Simulation summary

Q: What does PET-OMAD-S (machine-learned potential) give for orthorhombic Ge₂Si (space group Imma, no. 74) (shear strain of +1.5% between the [001] and [100] directions)?
A: The strain-induced change in total energy is 0.855 meV per atom and the τ is 0.825 GPa.

Q: What does Stillinger-Weber (force field) give for tetragonal ordered Cd₀.₂Zn₀.₈Se (space group I-4m2, no. 119) (biaxially strained by -2.4% in the (001) plane)?
A: The volume is 23.1 Å³ per atom.

Task: estimate the SevenNet-l3i5 (machine-learned potential) result for rhombohedral lithium metathioborate (LiBS₂) (space group R3m, no. 160).
Answer: volume 14.9 Å³ per atom

Q: What does DFT (PBE) give for cubic lanthanum aluminum oxide (space group Pm-3m, no. 221)?
A: The electron effective mass m* is 0.58 m_0.

Q: What does rev-vdW-DF2 give for hexagonal LaAg₂ (space group P6/mmm, no. 191)?
A: The lowest zone-center optical phonon frequency (negative if imaginary) is 76.34 cm-1.

As measured, WSe2 (P63/mmc) has a band gap of 1.2 eV (2H).
Q: What does GW (G0W0 from PBE) give for 2H-tungsten(IV) selenide (space group P6₃/mmc, no. 194) (remark: doubtful)?
A: The computed electronic band gap is 1.38 eV.

Task: estimate the DFT (PBE) result for monoclinic Nb₃Te₅Se (space group Cm, no. 8).
Answer: mass per unit volume 7.272 g/cm³, average distance from each atom to its closest neighbor 2.721 angstrom, unit-cell edge length a 19.80 angstrom, unit-cell parameter b 3.621 angstrom, unit-cell parameter c 6.345 angstrom and conventional-cell β 91.74 degrees

Q: What does DFT (r2SCAN) give for 2H-silver aluminum oxide (biaxially strained by +1% in the (0001) plane)?
A: The computed minimum direct band gap is 3.186 eV.

Q: What does GFN1-xTB (tight binding) give for orthorhombic In₅AlN₆ (space group Pmm2, no. 25) (remark: without LO-TO splitting)?
A: The highest phonon wavenumber at q = 0 (without LO–TO splitting) is 479 cm-1.

Task: estimate the DFT (PBEsol) result for orthorhombic Cu₃TaAs₂I₂ (space group Cmm2, no. 35) (biaxially strained by +1.5% in the (010) plane).
Answer: electron effective mass m* 1.25 m_0

Task: estimate the hybrid DFT (HSE06) result for InAl4P5 (space group R3m).
Answer: computed electronic band gap 1.80 eV

Q: What does DFT (r2SCAN) give for trigonal TiW₅N₆ (space group P-31m, no. 162)?
A: The ΔE_f is -0.53 eV/atom.

Q: What does HSEsol give for tetragonal Pb₂NbTiO₆ (space group P4/mmm, no. 123)?
A: The maximum local spin moment is 0.229 μ_B.

Q: What does DFT (LDA) give for TiZr2Ta5Si4 (space group Cmm2)?
A: The density of electronic states g(E) within roughly 0.4 eV on either side of the Fermi level is 0.583 states/eV per atom.

Q: What does DFT (PBE) give for an isolated sheet of tin monotelluride (SnTe)?
A: The EA is 3.40 eV.

Task: estimate the DFT (PBEsol) result for orthorhombic ordered Ge₀.₂₅Si₀.₇₅ (space group Pmn2₁, no. 31) ((001)-plane biaxial strain: +1.5%, cell clamped out of plane).
Answer: average distance from each atom to its closest neighbor 2.384 angstrom, minimum distance from Ge to its nearest neighbors 2.414 angstrom and maximum first-shell Ge–neighbour separation r_max 2.427 angstrom